According to r2SCAN, interstitial H in amorphous In-Ga oxide (In:Ga = 3:1) (180-atom sample no. 3) (remark: a learned potential made the glass; not checked against measurements; the RPA puts such levels lower in energy; the trap may ionise in a larger cell) has a transition level below conduction band (+1/-1, between each charge's most stable site) of -1.21 eV.
According to r2SCAN+rVV10, layered hexagonal (held flat) GaN with Zn on 12.5% of the cation sites and Mo on 4.17% of the cation sites (stress-free, one quasi-random Ga40Zn6Mo2N48 cell) has an effective coordination number of N of 3.5 and a mean bond length of N of 1.944 Å.
According to optB88-vdW on rev-vdW-DF2 geometries, an ordered monolayer of the thiol C11H24OS (R-SH → RS* + ½ H2, R = 11-hydroxyundecyl) on bare Cu(111) (4.55 molecules per nm², 1 per cell) (remark: this kind of calculation missed its lab check; without the metal adatoms that real thiolates bind; such changes were mostly too negative; noisy by about 0.05 eV) has a change in work function on coating of -0.72 eV.
At the r2SCAN on r2SCAN+rVV10 geometries level, a surface Mo atom (bonded to 2 O and 10 Mo, and to C of the adsorbate; 1.1 Å below the adsorbate-free surface's top heavy atom) beside reacted AlMe2(OiPr) (split into C4H10AlO (on Mo and O) and CH3 (on Mo)) on p(2×1)-O/Mo(110) (0.5 ML, threefold hollow) (surface coverage 0.89 nm⁻²) (remark: other products may be lower) shows a Bader charge of Mo (ground state) of 0.75 e and a Bader charge of Mo (with the core hole, counting its charge) of 0.28 e.
At the rev-vdW-DF2//r2SCAN+rVV10 level, the reaction SiMe2(NMe2)2 → SiMe2(NMe2)* + NMe2* (SiMe2(NMe2)2 = bis(dimethylamino)dimethylsilane) on amorphous MoO3 with 4.1 OH per nm² (a model of molybdenum's native oxide) (1.46 nm² cell) (remark: not checked against measurements; one patch of a glass that a learned potential made) shows a reaction energy (from the separated reactants to the adsorbed products) of -1.40 eV.
According to PBEsol ΔSCF on r2SCAN+rVV10 geometries, a surface Si atom (bonded to Si and 2 Ge; 0.9 Å below the surface's top heavy atom; one of 2 alike) of bare Si0.5Ge0.5(100), with buckled dimers (p(2×2)) (remark: one random arrangement of the alloy; less sure, as electrons probably drifted into a level that the hole pulls down) has a core-level Si 2p3/2 binding energy (from the vacuum level, calibrated to one measured line) of 104.37 eV and a core-level Si 2p3/2 binding-energy shift (relative to the substrate's own line) of 0.08 eV.
According to r2SCAN ΔSCF on r2SCAN+rVV10 geometries, a Cl atom (bonded to Si of the surface) of reacted SiMe3Cl (split into C3H8Si (on N and Si), H (on N) and Cl (on Si)) on clean (0001) surface of β-Si3N4 (surface coverage 0.67 nm⁻²) (remark: its lab check passed, but had no case like this; the surface is metastable, as it has a lower form; other products may be lower) has a core-level Cl 2p3/2 binding energy (from the vacuum level of the adsorbate-free surface, calibrated to one measured line) of 204.77 eV.
According to r2SCAN+rVV10, the reaction O-H* + MoO2Cl2 → O-MoO2Cl* + HCl at a full inhibitor layer of trimethoxy(phenyl)silane (bound by SiPh(OMe)3 + H* → SiC8H11O2* + CH4O; 2.1 per nm²) on amorphous SiO2 with 4.1 OH per nm² (1.45 nm² cell) (remark: one patch of a glass that a learned potential made; the slab has a lower form) has a reacting H-Cl distance at the transition state of 1.44 Å, a reacting Mo-O distance at the transition state of 2.01 Å, a reacting O-H distance at the transition state of 1.37 Å and a reacting Mo-Cl distance at the transition state of 2.85 Å.
At the HISS + transition-state theory with a kT/h prefactor level, an ordinary bond between two Si atoms near the boundary between SiO2 and Si0.5Ge0.5(001) epitaxially strained to Si (1.6 Å into the Si0.5Ge0.5 from interface 1, total charge 0, reaction: Si-Si + HF → Si-F + H-Si) (remark: one path at one site in one model; not checked against measurements) shows a log10 of the zero-point-corrected forward rate per second (at 125 °C) of -13.3 and a log10 of the zero-point-corrected forward rate per second (at 400 °C) of -2.3.
According to HSE06 + Boltzmann transport with a constant mean free path, SrIn4 in C2/m (r2SCAN structure, axes b < c < a) (remark: the same calculation in r2SCAN missed its lab check; the mean Hall coefficient's sign depends on the scattering that is assumed; so anisotropic that a polycrystal's value can lie far from the mean) has an ordinary weak-field Hall coefficient at 295 K (negative if electron-like) (averaged over directions) of -1.56 ×10⁻¹⁰ m³/C.
According to r2SCAN+rVV10, Hf(OEt)4 adsorbed on TiN(111), with a full layer of O in the places of the next N (undissociated, 0.68 molecules/nm²) (remark: not checked against measurements; an idealized termination; counts from the monomer, though the vapour can be largely dimers; at best metastable, as a reacted form is lower in r2SCAN+rVV10; a bond of the surface opens) has an adsorption energy (negative if bound) of -1.97 eV.
At the r2SCAN-D4//PBE0-D3(BJ) level, the gas-phase reaction AsH2(iBu) → AsH + isobutane (remark: not checked against measurements) shows a reaction enthalpy at 298 K of 119.6 kJ/mol.
According to DD-RSH-CAM, a Br substitutional in diamond cubic silicon (remark: a charge may not be stable) has a transition level above valence band (+2/+1) of 0.19 eV and a transition level below conduction band (+2/+1) of 0.89 eV.
At the RPBE-D3//r2SCAN+rVV10 level, XeF2 adsorbed on a free monolayer of h-BN (coverage 0.74 per nm², intact) (remark: not checked against measurements; at best metastable, as a reacted form is lower in r2SCAN+rVV10) shows an adsorption energy (negative if bound) of -0.22 eV.
According to rev-vdW-DF2, the reaction HI* + O* → OH* + I* on Ru(0001) precovered with 11.8 O per nm² (slab area 1.02 × 10⁻¹⁴ cm² per cell) (remark: this method missed its lab check on clean surfaces' barriers) has an activation barrier from the separately adsorbed reactants of 0.34 eV, a reverse activation barrier from the separately adsorbed products of 1.51 eV and an energy of the transition state less that on the clean surface, both relative to the gas of 1.74 eV.
According to r2SCAN + spin-orbit coupling + Boltzmann transport with a constant mean free path, Heusler SnPd2Sc (r2SCAN lattice parameters and atomic positions) (remark: the same calculation in r2SCAN missed its lab check) has an ordinary weak-field Hall coefficient at 295 K (negative if electron-like) of 3.77 ×10⁻¹⁰ m³/C.
At the ωB97M-V//r2SCAN+rVV10 level, the reaction [C8H17S]* + Mo(CO)6 → [C8H17S]Mo(CO)5* + CO at a full inhibitor layer of 1-octanethiol (bound by OctSH + OH* → C8H17S* + H2O; 4.5 per nm²) on amorphous Al2O3 with 7.2 OH per 100 Å² of surface (1.11 nm² of surface per supercell) (remark: not checked against measurements; one patch of a glass that a learned potential made; the slab has a lower form) shows a reaction energy (from the separated reactants to the adsorbed products) of 1.87 eV.
At the PBE0-D3(BJ)//ωB97X-D3(BJ) level, the gas-phase reaction e + Hf(NH2)4 → NH2⁺ + Hf(NH2)3 + 2e (remark: not checked against measurements) shows a thermochemical threshold energy at 0 K of 15.51 eV.
At the HISS level, a Si dangling bond (backed by three Si) with added H near the interface of nitrided SiO2 on Si(001) (1.4 Å from interface 1 on the Si side) (remark: one site in one model; a lower structure may be missing; the same calculation in HSE06 missed its lab check) shows a binding energy (positive if bound) relative to a free H atom (charge 0 before and after) of 3.52 eV, a binding energy (positive if bound) relative to a free H atom (Fermi level at the VBM of Si) of 3.49 eV, a binding energy (positive if bound) relative to a free H atom (Fermi level at mid-gap of Si) of 3.52 eV and a binding energy (positive if bound) relative to a free H atom (Fermi level at the CBM of Si) of 3.28 eV.
According to ωB97M-V//ωB97X-D3(BJ), gaseous BCl2(acac) (name: (acetylacetonato)dichloroborane) (remark: not checked against measurements) has a vertical ionization energy of 9.83 eV, an adiabatic ionization energy of 9.26 eV, a vertical electron affinity of 0.91 eV, an adiabatic electron affinity of 1.36 eV and an anion vertical detachment energy of 1.69 eV.
At the DLPNO-CCSD(T)/CBS//B3LYP-D4 plus ωB97M-V/SMD solvation level, the aqueous cleavage of the Si-Si bond of Si(SiH3)2F-SiH3 (a cluster model of silicon) by water (3 further explicit waters, in pure water, associative path) (remark: this method missed its lab check; the change with temperature is unreliable) shows a log10 of the Eyring rate per bond in s⁻¹ (80 °C, in pure water) of -5.7 and a log10 of the Eyring rate per bond in s⁻¹ (160 °C, in pure water) of -3.7.
According to PBEsol on rescaled r2SCAN geometries, a freestanding NW (wire axis ∥ [0001], D = 0.48 nm) of hexagonal molybdenum phosphide (MoP) in P-6m2 (Mo2P2 per period, 4 atoms in total) (remark: partly reconstructed from the ideal cut) has a calculated band gap of 0.34 eV. In the lab, undoped MoP (P-6m2) shows a band gap of 0 eV (a metal, no gap).
According to HSE06+D3(BJ)//r2SCAN+rVV10, a single Rh adatom on bare bixbyite In2O3(111) (including any reaction with the surface) (remark: the same calculation in r2SCAN+rVV10 missed its lab check; it reacts with the surface, and a lower structure may well be missing) has a binding energy against the free atom (positive if bound) of 2.42 eV.
At the LDA level, Pca2₁ ZrO2 with Si on 6.25% of cation sites, the dopants filling neighbouring cation planes one after another along b (fully relaxed Zr30Si2O64 supercell, single-domain, x_1 along the long axis and x_3 along P, with P referenced to fluorite) (remark: not checked against measurements) shows an elastic constant C11 of 343 GPa, an elastic constant C22 of 376 GPa, an elastic constant C33 of 365 GPa, an elastic constant C23 of 135 GPa, an elastic constant C13 of 119 GPa and an elastic constant C12 of 148 GPa.
At the LAK on r2SCAN geometries level, an In atom (bonded to 6 O at 2.11 to 2.32 Å) in InGaZnO4 in a low-density amorphous state at 5.53 g/cm³ (melt-quench model no. 1, without defects) (remark: such values missed their lab check, which had only other elements; a learned potential made the glass) shows a quadrupole coupling C_Q of ¹¹⁵In of -156 MHz.
According to optB88-vdW//rev-vdW-DF2, the reaction RhH(PF3)4* + H* → Rh(PF3)4* + H2* on Al/Rh-terminated RhAl(110) (remark: this method puts whole depositions too far uphill) has a reaction energy (each species adsorbed separately) of -0.80 eV.
According to HSE06+rVV10 on r2SCAN+rVV10 geometries, one Li atom on free-standing monolayer 1T-ZrS2 with one S vacancy in the upper face (remark: the same calculation in r2SCAN+rVV10 missed its lab check) has a binding energy (at its deepest site, against the free atom, positive if bound) of 2.88 eV, an energy relative to the free atom (at the transition state for passing through) of -0.85 eV, an energy relative to an adatom on the pristine sheet (at its deepest site) of 0.07 eV and an energy relative to an adatom on the pristine sheet (at the transition state for passing through) of 2.10 eV.
At the LC-ωPBE-D3(BJ)/SMD//B3LYP-D4 level, the reaction of NH2OH with Si2H6 in water to give SiH3(ONH2) and SiH4 (1 mol dm⁻³ in pure water, undissociated forms, no explicit solvent) (remark: checked against only a few measurements) shows a Gibbs energy of reaction at 25 °C of -59.0 kJ/mol.
At the one-shot HSE06 on r2SCAN+rVV10 orbitals and geometries level, a free-standing (011) film of 8 cation layers cut from polar orthorhombic (Pca21) ZrO2 (polar axis c, with 4 H2O taken up on each face and 1 × (H⁺ taken off on the positive face and H⁺ added on the negative face) per 38 Å² cell) (remark: this method missed its lab check; some molecules are loosely bound and turn easily; sensitive to the arrangement of H; the k-mesh can miss a band edge) shows an ionisation energy (from the bulk band edge, polarization's positive face) of 7.80 eV and an ionisation energy (from the bulk band edge, polarization's negative face) of 6.86 eV.
According to HSE06 on r2SCAN geometries, an In atom (bonded to 6 O; 2.85 Å from the defect) at interstitial H (charge -1; as H on metal; nearest metals In at 1.8 Å, In at 2.0 Å, In at 2.9 Å, In at 2.9 Å and In at 3.0 Å) in amorphous indium-zinc oxide (1:1 In:Zn) (remark: such values missed their lab check, which had only other elements; a learned potential made the glass; usually not the lowest form at this charge) has a quadrupole coupling C_Q of ¹¹⁵In of 265 MHz.
At the HSE06 level, Nb on W's site in free-standing monolayer WSSe (Janus 2H) (remark: such values missed their lab check) shows a transition level above valence band (0/-1) of 0.59 eV, a transition level below conduction band (0/-1) of 1.65 eV and a transition level relative to the vacuum level (0/-1) of -5.23 eV.
At the LDA level, CaTiO3 with the perovskite structure ((001) film clamped to the lattice of SrMoO3, space group Pmn21, pseudocubic axes a ≤ b) (remark: not checked against measurements) shows a lattice constant a of 3.919 Å, a lattice constant b of 3.919 Å, a lattice constant c of 3.675 Å, a volume per formula unit of 56.44 Å³ and a mean bond angle at the anions that join octahedra of 152.6 degrees.